DFT results

Compound	Symmetry	System	Method	Remark	Result	measured
Cd2HgZnSTe3	Amm2	-	DFT (LDA)	-	V/N 29.3 Å³ per atom	-
Pb₃SnS₄	C2/m	+1.5% isotropic strain within the (001) plane	DFT (PBEsol)	without LO-TO splitting	maximum zone-center phonon frequency (no LO-TO splitting) 228 cm⁻¹	-
FrInO₂	I-42d	-	hybrid DFT (HSE06)	without LO-TO splitting	maximum zone-center phonon frequency (no LO-TO splitting) 700 cm⁻¹	-
CsRbNa₂S₂	P4mm	-	DFT (PBEsol)	without LO-TO splitting	maximum zone-center phonon frequency (no LO-TO splitting) 228 cm⁻¹	-
AuRhCu₂	P4/mmm	-	DFT (PBEsol)	-	lowest zone-center optical phonon frequency (negative if imaginary) 92.49 cm⁻¹	-
ordered SrBr₀.₂₅Cl₁.₇₅	P-43m	-	hybrid DFT (HSE06)	-	computed E_g 6.17 eV	-
Pb₃FeNb₂O₉	P-3m1	-	DFT (PBEsol)	-	density ρ 8.662 g/cm^3; mean NN distance 2.140 Å; a-axis length 5.662 Å; unit-cell edge length c 6.954 Å; average Pb-site bond length (12 nearest neighbors) 2.834 Å	-
BaMnZnF₆	P312	-	DFT (PBEsol)	without LO-TO splitting	maximum zone-center phonon frequency (no LO-TO splitting) 418 cm⁻¹	-
InGaS3	Cmc21	-2% uniaxial strain along [100]	HSE06+D3(BJ)	-	lowest zone-center optical phonon frequency (negative if imaginary) 43.74 cm⁻¹	-
rock-salt CdSe	-	at 0.5 GPa	SCAN	-	V/N 22.7 Å³ per atom	CdSe (P63mc) at ambient pressure: volume = 28.05 Å³/atom (diffraction)
W₃Fe₅	P4/mmm	-	hybrid DFT (HSE06)	-	average DOS within approximately ±0.2 eV of the Fermi level 0.286 states/eV per atom; spin polarisation in the vicinity of the Fermi level 21.75 %; G_Hill 89.51 GPa; E_Hill 234.4 GPa; C11 325.1 GPa; C12 149.2 GPa	-
B2NP	P3m1	at 8 GPa	GFN1-xTB (tight binding)	-	computed E_g 1.47 eV	-